Simulation summary

With DFT-PBE, we obtain for fcc iridium a density of states within about 0.2 eV of the Fermi level of 0.973 states/eV per atom and a mean Fermi velocity of 7.541 10⁵ m/s.

With BLYP, we obtain for TaMoN2 (space group P-3m1) (+1.6% biaxial strain in the (10-10) plane, other dimensions held) a density of states within about 0.2 eV of the Fermi level of 0.457 states/eV per atom, a mean Fermi velocity of 5.427 10⁵ m/s, an energy relative to the unstrained cell of 12.54 meV/atom and a mean in-plane stress, positive in tension of 11.19 GPa.

With SCAN, we obtain for Au2Ba (space group P6/mmm, no. 191) (remark: doubtful) a density of states within about 0.2 eV of the Fermi level of 0.278 states/eV per atom.

Calculations on Ru2Ni2CuAl5 (space group P2/m) (-2.4% uniaxial strain along [001]) with revTPSS yield a density of states within about 0.2 eV of the Fermi level of 0.352 states/eV per atom.

Calculations on bcc tantalum with DFT (LDA) yield a density of states within about 0.2 eV of the Fermi level of 1.290 states/eV per atom, a mean Fermi velocity of 6.328 10⁵ m/s, a shear modulus (Hill average) of 75.65 GPa, a Young's modulus (Hill average) of 203.9 GPa, an elastic constant C11 of 315.1 GPa and an elastic constant C12 of 176.5 GPa. As measured, it has a shear modulus of 70 GPa, a Young's modulus of 186 GPa (body-centered cubic, 298 K), a C11 of 266 GPa (single crystal, 298 K, ultrasonic pulse superposition) and a C12 of 161.1 GPa (bcc, single crystal, 300 K, adiabatic).

With DFT-PBEsol, we obtain for Ag3Cd (space group P63/mmc) (+1.5% uniaxial strain along [0001], other dimensions held) a density of states within about 0.2 eV of the Fermi level of 0.233 states/eV per atom, an energy relative to the unstrained cell of 2.003 meV/atom and a uniaxial stress, positive in tension of 2.739 GPa.

With AM05, we obtain for hcp ruthenium a density of states within about 0.2 eV of the Fermi level of 0.783 states/eV per atom, a mean Fermi velocity of 6.642 10⁵ m/s, a shear modulus (Hill average) of 225.0 GPa, a Young's modulus (Hill average) of 557.0 GPa, an elastic constant C11 of 644.7 GPa and an elastic constant C12 of 201.4 GPa. Experimentally, it has a shear modulus of 172.6 GPa, a Young's modulus of 414 GPa (hcp, 293 K, static), a C11 of 563 GPa and a C12 of 187.4 GPa (hexagonal, single crystal, 293 K, ultrasonic).

Calculations on barium monogermanide (BaGe) (space group Cmcm, no. 63) with DFT (LDA) yield a density of states within about 0.2 eV of the Fermi level of 0.353 states/eV per atom.

Calculations on rocksalt yttrium monosulfide (space group Fm-3m, no. 225) (under an applied pressure of 2 GPa) with DFT-PBEsol yield a density of states within about 0.2 eV of the Fermi level of 0.427 states/eV per atom, a mean Fermi velocity of 9.196 10⁵ m/s, a Drude plasma energy (mean over directions) of 7.063 eV and a resistivity times mean free path, ρλ (mean over directions) of 9.646 10⁻¹⁶ Ω m².

With SCAN, we obtain for Bi (space group P4/nmm) (at 0.5 GPa) (remark: doubtful) a density of states within about 0.2 eV of the Fermi level of 0.544 states/eV per atom and a mean Fermi velocity of 14.10 10⁵ m/s.

Calculations on NiAs-type nickel bismuthide (space group P63/mmc, no. 194) (-0.8% isotropic strain within the (11-20) plane) with DFT (LDA) yield a density of states within about 0.2 eV of the Fermi level of 0.647 states/eV per atom.

With DFT-r2SCAN, we obtain for Al2EuSi2 (space group P-3m1, no. 164) (+1% uniaxial deformation along [0001]) (remark: doubtful) a density of states within about 0.2 eV of the Fermi level of 0.515 states/eV per atom and a spin polarisation near the Fermi level of 78.09 %.

Calculations on CoNi2Pd (space group Pmm2, no. 25) with DFT-PBE yield a density of states within about 0.2 eV of the Fermi level of 1.394 states/eV per atom, a mean Fermi velocity of 2.173 10⁵ m/s, a spin polarisation near the Fermi level of -78.29 % and a largest spin moment on one atom of 1.855 μB.

With DFT-PBE, we obtain for B33 CuZr a density of states within about 0.2 eV of the Fermi level of 0.920 states/eV per atom.

Calculations on GeLa2 (space group P63/mmc, no. 194) with PW91 yield a density of states within about 0.2 eV of the Fermi level of 1.421 states/eV per atom.

Calculations on AlBi2MnO6 (space group I4/m, no. 87) with DFT (LDA) yield a density of states within about 0.2 eV of the Fermi level of 0.151 states/eV per atom, a spin polarisation near the Fermi level of 56.68 % and a largest spin moment on one atom of 3.356 μB.

Calculations on Br3Mg2PSn (space group P4/mmm, no. 123) with LAK yield a density of states within about 0.2 eV of the Fermi level of 0.111 states/eV per atom.

Calculations on 2H-silver (-0.75% isotropic strain within the (0001) plane) with DFT-PBE yield a density of states within about 0.2 eV of the Fermi level of 0.289 states/eV per atom, a mean Fermi velocity of 13.31 10⁵ m/s, an energy relative to the unstrained cell of 1.083 meV/atom and a mean in-plane stress, positive in tension of -1.230 GPa.

With DFT-r2SCAN, we obtain for Ga2SbBN4 (space group P-6m2) a density of states within about 0.2 eV of the Fermi level of 0.222 states/eV per atom.

With DFT-PBE, we obtain for CrHfN3Nb (space group Imm2, no. 44) (under an applied pressure of 16 GPa) a density of states within about 0.2 eV of the Fermi level of 0.393 states/eV per atom, a spin polarisation near the Fermi level of 10.20 % and a largest spin moment on one atom of 2.562 μB.

With DFT-PBE, we obtain for Ni4Pt2Si3 (space group Amm2, no. 38) a density of states within about 0.2 eV of the Fermi level of 0.243 states/eV per atom.

Calculations on Al3Zn (space group Pm-3m) with DFT-PBEsol yield a density of states within about 0.2 eV of the Fermi level of 0.364 states/eV per atom and a mean Fermi velocity of 14.45 10⁵ m/s.

Calculations on GeHfNZr (space group R3m, no. 160) with RPBE yield a density of states within about 0.2 eV of the Fermi level of 0.406 states/eV per atom and a mean Fermi velocity of 6.151 10⁵ m/s.

With r²SCAN+rVV10, we obtain for GaGe2SbTe5 (space group P3m1, no. 156) a density of states within about 0.2 eV of the Fermi level of 0.251 states/eV per atom.

Calculations on B2 NiAl (space group Pm-3m) (at 3 GPa) with BLYP yield a density of states within about 0.2 eV of the Fermi level of 0.420 states/eV per atom and a mean Fermi velocity of 7.070 10⁵ m/s.

Calculations on C2HfMoN2Zr2 (space group Cm, no. 8) (+2.25% isotropic strain within the (001) plane) with DFT-r2SCAN yield a density of states within about 0.2 eV of the Fermi level of 0.442 states/eV per atom, an energy relative to the unstrained cell of 14.87 meV/atom and a mean in-plane stress, positive in tension of 8.054 GPa.

Calculations on C2NbTa (space group P-6m2, no. 187) with DFT-r2SCAN yield a density of states within about 0.2 eV of the Fermi level of 0.349 states/eV per atom and a mean Fermi velocity of 4.751 10⁵ m/s.

Calculations on NiPt3Si4 (space group Pm, no. 6) (-2% isotropic strain within the (010) plane) with DFT-PBE yield a density of states within about 0.2 eV of the Fermi level of 0.267 states/eV per atom, an energy relative to the unstrained cell of 9.455 meV/atom and a mean in-plane stress, positive in tension of -5.355 GPa.

Calculations on C2Hf2N3Ti3 (space group R3m, no. 160) (-1.2% isotropic strain within the (0001) plane) with DFT-r2SCAN yield a density of states within about 0.2 eV of the Fermi level of 0.257 states/eV per atom, an energy relative to the unstrained cell of 5.758 meV/atom and a mean in-plane stress, positive in tension of -7.230 GPa.

Calculations on GeSb2Se2Te2 (space group R-3m, no. 166) with rVV10 (remark: doubtful) yield a density of states within about 0.2 eV of the Fermi level of 0.072 states/eV per atom.

With DFT-PBE, we obtain for AuPdSn2 (space group P-3m1, no. 164) a density of states within about 0.2 eV of the Fermi level of 0.368 states/eV per atom and a mean Fermi velocity of 9.480 10⁵ m/s.

Calculations on Mg3Ir (space group P63/mmc) (+1.5% biaxial strain in the (0001) plane) with DFT-PBEsol yield a density of states within about 0.2 eV of the Fermi level of 0.336 states/eV per atom, an energy relative to the unstrained cell of 4.979 meV/atom and a mean in-plane stress, positive in tension of 2.857 GPa.